- sodium silver gold fluoride Na$_{2}$AgAuF$_{8}$ (Fmmm): r2SCAN static dielectric constant 5.0
- ZrCu2Ga2 (I4/mmm): HSE06 volume 15.6 Å³ per atom
- ordered SnS$_{0.25}$Se$_{0.75}$ (Pmmm): SCAN+rVV10 (remark: doubtful: it includes the strain energy of another functional's geometry) formation energy -0.38 eV per atom
- mercury tin selenide HgSnSe (P3m1): MS-PBEl (remark: doubtful: the gap is so narrow that the bands may be inverted) electron effective mass 0.23 electron masses
- magnesium cadmium zinc oxide Mg$_{4}$CdZnO$_{6}$ (C2/m): PBEsol lowest optical phonon at the zone centre (negative if imaginary) 112.2 cm⁻¹, mean electronic relative permittivity 3.998, long-wavelength refractive index (mean over directions) 2.000
- magnesium vanadium iodide MgVI$_{4}$ (R$\bar{3}$m): rVV10 (remark: doubtful) electron effective mass 1.62 electron masses
- potassium lithium phosphide KLi$_{2}$P (R3m): r2SCAN electron effective mass 0.27 electron masses
- TiMoTe4 (P-6m2): rVV10 theoretical band gap 0.00 eV
- GaAlNP (P3m1): PBEsol lowest optical phonon at the zone centre (negative if imaginary) 109.2 cm⁻¹
- lead zinc selenide PbZn$_{3}$Se$_{4}$ (P$\bar{4}$3m): HISS+SOC volume 26.4 Å³ per atom
- vacancy-ordered double perovskite Rb$_{2}$TiCl$_{6}$: PET-OMAD-S (machine-learned potential) volume 27.0 Å³ per atom; vs expt.: volume 27.13 Å³/atom (diffraction)
- CsKPF$_{6}$ (P3m1): MS-PBEl formation energy -2.35 eV per atom
- ordered Ta$_{0.5}$Nb$_{1.5}$Au (Amm2), keeping the TaMo$_{3}$Au$_{2}$ lattice: r2SCAN lowest optical phonon at the zone centre (negative if imaginary) 53.74 cm⁻¹
- B$_{3}$Al$_{2}$N$_{3}$P$_{2}$ (R3m): TASK density of states within about 0.2 eV of the Fermi level 0.130 states/eV per atom
- GaB$_{4}$P$_{5}$ (R3m): LDA formation energy -0.30 eV per atom
- TiRu$_{3}$ intermetallic (Pm$\bar{3}$m), keeping the TiCo$_{3}$ lattice: r2SCAN mean distance to the nearest neighbour 2.536 Å, mean distance from the Ru site to its 12 nearest neighbours 2.536 Å